PBEsol run on ordered Cs0.5Na0.5MgSb (P-3m1) finished: bulk modulus = 24 GPa
SG4 run on W3Ti2 (R-3m), +3% biaxial strain parallel to (0001) (remark: without LO-TO splitting) finished: top optical phonon = 268 cm⁻¹
PET-OMat-S (machine-learned potential) run on tetragonal Ni3Ta finished: lowest optical phonon at the zone centre (negative if imaginary) = 158.1 cm⁻¹
PET-MAD-S 1.6 (machine-learned potential) run on ZnGaCu (P4/nmm) finished: elastic constant C44 = 11.36 GPa, Poisson's ratio (Hill average) = 0.429, longitudinal speed of sound in a polycrystal = 3.785 km/s, transverse speed of sound in a polycrystal = 1.334 km/s, elastic Debye temperature = 180.0 K
Stillinger-Weber (force field) run on ordered Cd0.5Hg0.5S0.5Te0.5 (Pmm2), under biaxial strain of +1.6% in the (001) plane, other dimensions fixed finished: lowest optical phonon at the zone centre (negative if imaginary) = 43.60 cm⁻¹
MVS run on Mn2BaP2 (P-3m1) finished: density of states within about 0.2 eV of the Fermi level = 0.814 states/eV per atom, spin polarisation near the Fermi level = -37.66 %, largest spin moment on one atom = 2.888 μB [experimental value: Mn2BaP2 (ThCr2Si2-type tetragonal, I4/mmm): ordered moment 4.2 μB (powder, for Mn, neutron diffraction)]
SOGGA run on PbCO2Cl (C2/m), +2% biaxial strain parallel to (010) finished: mean electronic relative permittivity = 4.484, long-wavelength refractive index (mean over directions) = 2.118
LDA run on SnPb3Ba2S6 (C2) (remark: doubtful: it includes the strain energy of another functional's geometry) finished: energy of formation = -1.11 eV per atom
AM05 run on Pb4CdS3Se2 (R3m) finished: energy of formation = -0.50 eV per atom
TPSSh run on FeSi-type ruthenium monosilicide (P2_13), +1% strain along [110], no Poisson relaxation finished: computed band gap = 0.68 eV [experimental value: unstrained RuSi (P213): band gap 0.31 eV (activated resistivity)]
HSE06 run on InRb2CsI6 (R3) finished: mean electron mass = 0.74 electron masses
PBEsol run on Zr2VTa (R-3m) (remark: not the ground state) finished: volume = 18.7 Å³ per atom
optB86b-vdW run on ordered GeS0.2Se0.2Te0.6 (Cm) finished: volume = 25.2 Å³ per atom
r2SCAN run on Co4LuY3 (Cm), at 5 GPa finished: density of states within about 0.2 eV of the Fermi level = 0.844 states/eV per atom
HSE06 run on Ga3CuNi2 (P-3m1) (remark: without LO-TO splitting) finished: top optical phonon = 222 cm⁻¹
N12 run on MoTiCN (R-3m) (remark: doubtful: it includes the strain energy of another functional's geometry) finished: energy of formation = -0.63 eV per atom
PET-OMat-S (machine-learned potential) run on LaNaTe2 (R-3m) finished: energy of formation = -1.42 eV per atom
HSE06 run on CuPt-ordered Ga0.5Al0.5As (R3m) finished: computed smallest direct gap = 1.747 eV
vdW-DF2 run on W2TaN3 (R32) finished: volume = 11.3 Å³ per atom
r2SCAN run on PtRh2Cu (Cmmm) finished: volume = 13.7 Å³ per atom
PET-OMat-S (machine-learned potential) run on Co3IrHf2 (R-3m) (remark: without LO-TO splitting) finished: top optical phonon = 303 cm⁻¹
MACE-MPA-0 (machine-learned potential) run on Ni3Ir3Ge2Si (P-62m) (remark: without LO-TO splitting) finished: top optical phonon = 358 cm⁻¹
PET-OMat-S (machine-learned potential) run on VTi3C2N2 (R-3m) finished: elastic constant C44 = 186.5 GPa, Poisson's ratio (Hill average) = 0.220, longitudinal speed of sound in a polycrystal = 9.665 km/s, transverse speed of sound in a polycrystal = 5.794 km/s, elastic Debye temperature = 895.7 K
HSE06 run on Zn2CuAs (Fm-3m) finished: lowest optical phonon at the zone centre (negative if imaginary) = 59.14 cm⁻¹
Hartree-Fock run on Ga2Ca2O5 (Ima2) finished: volume = 12.2 Å³ per atom
PET-OMAD-S (machine-learned potential) run on ZrScN2 (P4/mmm), under uniaxial strain of -1% in the [110] direction finished: lowest optical phonon at the zone centre (negative if imaginary) = 244.3 cm⁻¹
HSE06 run on Au2LaB2C (I4/mmm) finished: elastic constant C33 = 269.1 GPa, elastic constant C44 = 59.31 GPa, Poisson's ratio (Hill average) = 0.322, longitudinal speed of sound in a polycrystal = 4.653 km/s, transverse speed of sound in a polycrystal = 2.382 km/s, elastic Debye temperature = 325.6 K
PBEsol+SOC run on V2MnRu2Ir (I4/mmm) (remark: not the ground state) finished: density of states within about 0.4 eV of the Fermi level = 1.099 states/eV per atom, largest spin moment on one atom = 3.497 μB, largest orbital moment on one atom, in size = 0.036 μB
r2SCAN run on BaSi6N8O (Imm2) finished: static permittivity = 11.7
optB88-vdW run on Cd2AsI (I-42d), at 1 GPa finished: volume = 34.1 Å³ per atom
PBEsol run on hcp Ni (P63/mmc), +1.5% shear strain between [1-100] and [11-20] finished: net moment = 0.65 μB per atom [experimental value: unstrained Ni (fcc, Fm-3m): saturation moment per atom 0.61 μB (0 K)]
OFR2 run on BiFe2NaO6 (R3) (remark: doubtful: it includes the strain energy of another functional's geometry) finished: energy of formation = -1.35 eV per atom